NaCl-type NaI: theory against experiment

Formation energy. Calculations give -1.318 eV/atom with BEEF-vdW, -1.41 eV/atom with HSE06, -1.469 eV/atom with r²SCAN, corrected for spin-orbit coupling, -1.28 eV/atom with PBE, -1.239 eV/atom with AM05, -1.458 eV/atom with HSE06+D3, -1.36 eV/atom with optB88-vdW, -1.55 eV/atom with RPA, on the r²SCAN+rVV10 structure, -1.472 eV/atom with r²SCAN+rVV10, -1.485 eV/atom with r²SCAN, -1.272 eV/atom with LDA, -1.539 eV/atom with PET-OMat-S+D3(BJ) (machine-learned potential), -1.425 eV/atom with PBE0 and -1.415 eV/atom with PBEsol. Experiment gives -288 kJ/mol, or -1.49 eV/atom (formation enthalpy, 298 K), -287.9 kJ/mol, or -1.492 eV/atom (formation enthalpy, 298 K, thermochemical table), -287.7 kJ/mol, or -1.491 eV/atom (formation enthalpy, compiled standard enthalpy) and -290 kJ/mol, or -1.5 eV/atom (formation enthalpy, cubic, 298 K).

Band gap. Calculations give 5.64 eV with GW (G0W0@PBE), 4.77 eV with HSE06, 4.95 eV with HSE06+D3, 3.58 eV with PBE, 4.44 eV with SCAN, 6.23 eV with G0W0@r²SCAN, on the r²SCAN+rVV10 structure, 5.72 eV with GW (G0W0@PBEsol), 3.37 eV with vdW-DF2, 3.96 eV with revTPSS, 4.47 eV with r²SCAN, 5.62 eV with GW (G0W0@LDA), 3.59 eV with PBEsol, 5.15 eV with PBEsol0 and 5.67 eV with mBJ. In the lab it is 5.9 eV (300 K, Tl-activated scintillator).

Thermal expansion at 300 K. Calculations give 44.25 10⁻⁶/K with PET-OMAD-S (machine-learned potential), 36.38 10⁻⁶/K with LDA, 41.79 10⁻⁶/K with PBEsol and 46.51 10⁻⁶/K with PBE. Measurements give 45 10⁻⁶/K (300 K) and 45.5 10⁻⁶/K (300 K).

Transverse speed of sound. Calculations give 1.658 km/s with r²SCAN, 1.62 km/s with rVV10, 1.63 km/s with SCAN, 1.62 km/s with OFR2, 1.53 km/s with PBE, 1.64 km/s with vdW-DF3-opt2, 1.46 km/s with RPBE, 1.64 km/s with BEEF-vdW, 1.58 km/s with revTPSS, 1.62 km/s with rev-vdW-DF2, 1.555 km/s with PBEsol, 1.61 km/s with vdW-DF-cx, 1.627 km/s with LDA and 1.62 km/s with vdW-DF2. Experiment gives 1.518 km/s (NaCl structure, polycrystal, derived from elastic constants and density, VRH average).

C11. Calculations give 47.5 GPa with HSE06+D3, 29.58 GPa with PBE, 36.08 GPa with PBEsol, 32.4 GPa with BEEF-vdW, 40.8 GPa with r²SCAN+D3, 38.3 GPa with vdW-DF3-opt2, 37.5 GPa with optB88-vdW, 40.9 GPa with r²SCAN+rVV10, 44.62 GPa with LDA, 31 GPa with HSE06, 35 GPa with r²SCAN0, 37.6 GPa with optB86b-vdW, 31.6 GPa with PBE0 and 35.6 GPa with r²SCAN. In the lab it is 30.25 GPa (NaCl structure, single crystal, 298 K, adiabatic, ultrasonic) and 30.1 GPa (at 300 K, on a single crystal).

Shear modulus. Calculations give 9.15 GPa with PBEsol, 8.07 GPa with AM05, 8.92 GPa with HSE06, 10.1 GPa with optB88-vdW, 11.1 GPa with LAK, 9.01 GPa with PBE0, 8.33 GPa with PBE, 9.59 GPa with HSEsol, 11 GPa with r²SCAN+rVV10, 10 GPa with OFR2, 7.11 GPa with revPBE, 10.1 GPa with r²SCAN, 8.14 GPa with B3LYP and 10.73 GPa with LDA. In the lab it is 8.59 GPa, 8.4 GPa, 8.5 GPa (cubic, polycrystal, 293 K) and 8.56 GPa (rock salt, single crystal, 298 K, Hill average of single-crystal constants, ultrasonic pulse).